DFT results

| Formula | Symmetry | System | Theory | Remark | Result | observed |
|---|---|---|---|---|---|---|
| monoclinic ZrRe2Mo | P2/m | under 10 GPa pressure | DFT-LDA | - | volume per atom 15 Å^3/atom | - |
| zinc-blende titanium carbide | F-43m | - | vdW-DF-C09 | - | calculated E_g^dir 0.363 eV | - |
| HfMoCP | P3m1 | - | r2SCAN meta-GGA | doubtful: it includes the strain energy of another functional's geometry | formation energy from the elements -0.5 eV atom⁻¹ | - |
| titanium dioxide-II | - | uniaxial strain ∥ [001]: -1.5%, transverse dimensions constant | DFT (PBEsol) | - | E(ε) − E(0) 2.709 meV atom⁻¹; uniaxial stress (tension positive) -5.731 GPa | - |
| C40 vanadium disilicide | P6422 | under uniaxial strain of -3% in the [11-20] direction | PET-OMat-S (machine-learned potential) | - | volume per atom 13 Å^3/atom | unstrained VSi2 (P6422): volume = 12.82 Å³/atom (diffraction) |
| rhombohedral MnNi4 | R-3m | - | MEAM (force field) | - | isotropic shear modulus μ (Hill approximation) 77.78 GPa; aggregate Young's modulus Y (VRH) 203.0 GPa; elastic stiffness coefficient c11 305.5 GPa; elastic stiffness coefficient c12 124.9 GPa; elastic stiffness coefficient c13 101.7 GPa; elastic stiffness coefficient c33 296.1 GPa | MnNi4 (alloy, Fm-3m): Young's modulus = 191 GPa (nanoindentation) |
| BaTiO3 | Amm2 | - | PW91 | - | total energy with respect to the Pm-3m structure -9.87 meV atom⁻¹ | - |
| ReSTe | R3m | - | PBE+D3(BJ) | - | elastic stiffness coefficient c13 33.81 GPa; elastic stiffness coefficient c33 65.39 GPa; elastic stiffness coefficient c44 8.02 GPa; ν_H 0.311 | - |
| L12 PdCu3 | Pm-3m | (111) plane strained biaxially by +2% | PET-OMAD-S (machine-learned potential) | - | E(ε) − E(0) 8.533 meV atom⁻¹; average in-plane stress (tensile positive) 5.259 GPa | - |
| orthorhombic Ba2MnF6 | Cmce | - | PBE+U | - | maximum spin magnetic moment on a single atom 4.660 Bohr magnetons | - |
| Sc2TaNbN4 | P3m1 | +1.2% biaxial strain in the (11-20) plane | PET-OMat-S (machine-learned potential) | - | E(ε) − E(0) 4.918 meV atom⁻¹; average in-plane stress (tensile positive) 5.980 GPa | - |
| monoclinic ordered CuScS1.5Se0.5 | C2 | - | revPBE | - | calculated E_g^dir 1.343 eV | - |
| hexagonal Ir2NiCu | P-6m2 | with the lattice vectors of Co2NiCu | DFT (PBE) | - | density of electronic states g(E) within roughly 0.2 eV on either side of the Fermi level 1.208 states/eV per atom; mean Fermi velocity ⟨v_F⟩ 2.741 10⁵ m/s; unscreened plasma energy averaged over polarisation directions 5.957 eV; bare in-plane plasma frequency ω_p,ab 6.661 eV; Drude plasma energy ħω_p along the c axis 4.211 eV; orientation-averaged ρλ product 6.177 10⁻¹⁶ Ω m² | - |
| orthorhombic Cu3In5Sn3Sb | Amm2 | under uniaxial strain of +1.6% in the [010] direction | revPBE+D3(BJ) | - | calculated bandgap 0.0 eV | - |
| trigonal Sc2GaN3 | P-3m1 | with the lattice vectors of Sc2InN3 | PW91+SOC | - | calculated bandgap 0.9 eV | - |
| cubic BeCo | Pm-3m | - | DFT (PBE) | - | bulk elastic modulus 198 GPa | - |
| lead chloride | - | 2D sheet | DFT (PBE) | - | average in-plane Young's modulus of the sheet 16.20 N/m | - |
| orthorhombic Ge2N2O | Cmc21 | under uniaxial strain of +3% in the [010] direction | DFT (PBEsol) | doubtful | average nearest-neighbour interatomic distance 1.804 angstrom; shortest bond length from N to its first coordination sphere 1.838 angstrom | - |
| orthorhombic BaPbZr2O6 | Pmm2 | - | r2SCAN+rVV10 | - | electron effective mass 0.71 m0 | - |
| Fe2PCl | - | 2D sheet, uniaxially strained by +1% along a shortest lattice vector | DFT (PBE) | - | net magnetization 1.3 μB per atom | - |
| TaSi3C4 | P3m1 | - | r2SCAN+rVV10 | doubtful: it includes the strain energy of another functional's geometry | formation energy from the elements -0.2 eV atom⁻¹ | - |
| rhombohedral PbZnSeTe | R3m | - | DFT (PBE) | - | directionally averaged hole effective mass (harmonic mean) 0.591 m0 | - |
| L10 NiPd | - | - | r2SCAN meta-GGA | - | net magnetization 0.6 μB per atom | - |
| tetragonal VMoN2 | P4/mmm | - | DFT-LDA | - | volume per atom 9 Å^3/atom | - |